DFT results

PBE+D3 gives Sn2SSe3 in P-3m1 (at 1.5 GPa) a hole effective mass (harmonic mean over directions) of 0.595 m_e.
PBE predicts that Pb3GeSn2 in P3m1 (at 2 GPa) has a density of states N(E) averaged over approximately EF ± 0.2 eV of 0.188 states/eV per atom.
r²SCAN predicts that K4CdP2 in R-3m (-0.8% uniaxial strain along [11-20]) has a frequency of the lowest Γ-point optical mode (negative values denote imaginary frequencies) of 52.39 cm⁻¹.
PBEsol predicts that C-type La2O3 has a frequency of the lowest Γ-point optical mode (negative values denote imaginary frequencies) of 75.45 cm⁻¹.
GFN1-xTB (tight binding) gives Mo4S3Se4Te in P3m1 (remark: doubtful: it relaxed to a cell whose proportions differ from the given one's by over 8%) an effective mass of electrons of 1.23 m_e.
LDA predicts that W3VO8 in C2/m has a calculated bandgap energy of 0.00 eV.
As measured, unstrained ZrO2 (monoclinic, P21/c) has a highest zone-centre phonon of 753 cm⁻¹ (powder, Raman spectroscopy). PBEsol predicts that anatase-type ZrO2 (+3% uniaxial strain along [001]) (remark: without LO-TO splitting) has an ω_max(Γ) of 628 cm⁻¹.
MEAM (force field) gives hcp Fe in P63/mmc (+3.38% shear strain between [1-100] and [11-20]) an elastic strain energy of -1.913 meV per atom and a τ_shear of 1.001 GPa.
When Sr2TiO4 (I4/mmm) is measured, the volume is 13.58 Å³/atom (diffraction). PET-OMat-S (machine-learned potential) predicts that K2NiF4-type Sr2TiO4 has a volume of 13.9 Å3/atom.
PW91 predicts that NiAg in R-3m (at 1.5 GPa) (remark: doubtful) has a density of states N(E) averaged over approximately EF ± 0.2 eV of 0.947 states/eV per atom and a spin polarisation near the Fermi level of -45.66 %.
PBE gives WMoSSe3 in P3m1 (+4.5% shear strain between [1-100] and [11-20]) a calculated bandgap energy of 0.84 eV.
Measurements on HgS (cinnabar, P3121) find a density of 8.18 g/cm³ (298 K, approximate). PBE predicts that HgS in P6_3mc has a density of 7.181 g/cm3, a ⟨dNN⟩ of 2.595 Å, a lattice parameter along the a axis of 4.237 Å, a lattice parameter c of 34.60 Å and a mean bond length between the Hg site and its 4 nearest neighbours of 2.595 Å.
Experiment gives unstrained TiS2 (CdI2 type, P-3m1) a = 3.4, c = 5.69 Å. Experiment gives unstrained TiS2 (P-3m1) a density of 3.22 g/cm³ (293 K). PBE+D3(BJ) gives TiS2 in P-3m1 (-1.5% biaxial strain in the (0001) plane) a lattice parameter along the a axis of 3.311 Å, a lattice parameter c of 5.533 Å, a density of 3.540 g/cm3, a ⟨dNN⟩ of 2.400 Å, a minimum distance from Ti to its nearest neighbors of 2.400 Å and a largest Ti–ligand distance in the first coordination shell of 2.400 Å.
PET-OMAD-S (machine-learned potential) predicts that β-V2N in P-31m has a volume of 10.2 Å3/atom.
In experiments on W2C (β), the formation enthalpy is -26 kJ/mol (single crystal). PET-OMAD-S (machine-learned potential) gives zeta-Fe2N-type W2C a heat of formation of -0.07 eV atom⁻¹.
LDA predicts that Ag2Hg in I4/mmm (remark: doubtful: it includes the strain energy of another functional's geometry) has a relative total energy (P6/mmm phase taken as zero) of -61.63 meV per atom.
optB88-vdW gives Mo3CrN4 in P-6m2 (-0.8% biaxial strain in the (0001) plane) a density of states N(E) averaged over approximately EF ± 0.2 eV of 0.505 states/eV per atom.
PBE gives PdAu3Ag in P3m1 (on the lattice of PdAu3In) a density of states N(E) averaged over approximately EF ± 0.2 eV of 0.340 states/eV per atom.
PBEsol gives ZnSnSi2O7 in C2 a bulk modulus K of 164 GPa.
PBEsol gives RuNi4Si10 in Immm (remark: doubtful: it includes the strain energy of another functional's geometry) a heat of formation of -0.46 eV atom⁻¹.
Experiment gives Al2O3 (R-3c) a volume of 8.47 Å³/atom (diffraction). WC predicts that α-Al2O3 in R-3c has a volume of 8.6 Å3/atom.
PBEsol gives Hf2MoRu3Si3 in Amm2 a volume of 14.8 Å3/atom.
optB86b-vdW predicts that PbCaZr2O6 in P4/mmm (remark: doubtful: it includes the strain energy of another functional's geometry) has a heat of formation of -3.03 eV atom⁻¹.
r²SCAN gives simple cubic Bi (remark: doubtful) a mean Fermi velocity ⟨vF⟩ of 17.94 10⁵ m/s.
r²SCAN gives NaBiPb2O6 in P4mm (on the lattice of NaBiZr2O6) a ⟨dNN⟩ of 2.134 Å and a mean bond length between the Pb site and its 6 nearest neighbours of 2.120 Å.
LDA predicts that VMo3S6Se2 in Pm (remark: doubtful) has a density of states N(E) averaged over approximately EF ± 0.4 eV of 0.257 states/eV per atom.
Measurements on ZnO (P63mc) find a Young's modulus of 123 GPa (298 K, isotropic average from single-crystal elastic constants). Measurements on ZnO (zincite, P63mc) find a shear modulus of 44.2 GPa (polycrystal, 298 K, 99% dense, ultrasonic interferometry). LDA gives zinc-blende ZnO a G_VRH of 40.30 GPa, a Hill-averaged Young's modulus of 111.7 GPa, a C11 of 188.8 GPa, a C12 of 150.1 GPa and a C44 of 65.52 GPa.
Measurements on Sn3N4 (Fd-3m) find a band gap of 1.6 eV (γ, spinel, direct, approximate). HSE06@PBE gives gamma-Sn3N4 a calculated bandgap energy of 1.21 eV.
SevenNet-0 (machine-learned potential) gives LaSbO4 in Cmc2_1 (remark: without LO-TO splitting) an ω_max(Γ) of 732 cm⁻¹.
r²SCAN predicts that beta-Sn-type InSb has a density of states N(E) averaged over approximately EF ± 0.2 eV of 0.385 states/eV per atom and a mean Fermi velocity ⟨vF⟩ of 12.55 10⁵ m/s.
When Ni3Pt (Pm-3m) is measured, the saturation moment per atom is 0.415 μB (Cu3Au type, 0 K, ordered state). PBEsol gives L12 Ni3Pt a net spin moment of 0.59 μ_B/atom.
PBE gives Tl2Na3Ag3Se4 in Cm (remark: doubtful) a hole effective mass (harmonic mean over directions) of 0.967 m_e.